Computed values

When RhCu5Al2 [R-3m] is calculated with DFT-PBE, the formation energy from the elements is -0.23 eV per atom. We ran GFN1-xTB (tight binding) on WZrS4 [P-3m1, #164] (remark: doubtful: it relaxed to a cell whose proportions differ from the given one's by over 8%) and found that its lowest ω_opt(Γ) (< 0 if imaginary) is 15.98 cm-1. When KInTe2 [I4/mcm, #140] ((110) biaxial strain, ε = +3%) is calculated with DFT-PBE, the lattice constant a is 8.891 Å, the length of lattice vector c is 7.672 Å, the ρ is 4.486 g/cm3, the average nearest-neighbor distance is 3.099 Å, the shortest K–neighbor distance in the first coordination shell is 3.774 Å and the largest K–ligand distance in the first coordination shell is 3.858 Å. Experimentally, unstrained KInTe2 (I4/mcm) has a = 8.598, c = 7.312 Å (296 K, diffraction). We ran PBE+D3(BJ) on 1T-platinum diselenide ((0001) biaxial strain, ε = +0.75%) and found that its mean density of states in a window of roughly ±0.2 eV centred on E_F is 0.245 states/eV per atom, its energy difference ΔE with respect to the unstrained lattice is 1.323 meV per atom and its average of the two in-plane principal stresses (tension taken as positive) is 1.430 GPa. We ran CHGNet 0.3.0 (machine-learned potential) on ordered W0.5Mo0.5O3 [P4cc, #103] ((100) biaxial strain, ε = -1.5%) (remark: doubtful) and found that its energy difference ΔE with respect to the unstrained lattice is 4.134 meV per atom and its average of the two in-plane principal stresses (tension taken as positive) is -3.073 GPa. We ran DFT (LDA) on Sc2GeSiO7 [Cm] (remark: doubtful) and found that its hole effective mass (harmonic mean over directions) is 2.979 m₀. When Hf2WTiO8 [Cmm2, #35] (uniaxial [001] strain of -3.6%) is calculated with DFT-PBEsol, the largest Hf–ligand distance in the first coordination shell is 2.093 Å and the mean strain normal to the load axis is 1.233 %. We ran revPBE on Ba2CaOsO6 [Fm-3m] and found that its mean density of states in a window of roughly ±0.2 eV centred on E_F is 0.468 states/eV per atom, its electron spin polarization in an energy window around E_F is 90.05 % and its highest spin magnetic moment among all atomic sites is 1.028 Bohr magnetons. We ran DFT-PBEsol on ordered Ti0.5Zr0.5O2 [I4_1/a, #88] and found that its computed VBM–CBM gap is 3.15 eV. In experiments on Ti0.5Zr0.5O2 (alloy, Pbcn), the band gap is 3.65 eV (diffuse reflectance at room temperature). We ran GFN1-xTB (tight binding) on Co3NiSi8 [C2/m, #12] ((001) biaxial strain, ε = +0.5%) and found that its atomic volume is 13.9 Å³/atom. When Sr2HfSnO6 [C2/m, #12] is calculated with DFT-PBEsol, the lowest ω_opt(Γ) (< 0 if imaginary) is 73.79 cm-1, the average high-frequency dielectric constant is 4.266 and the static refractive index n(0) averaged over directions is 2.065. When HoMn4P2 [P42/mnm] is calculated with DFT-PBE, the formation energy from the elements is -0.70 eV per atom.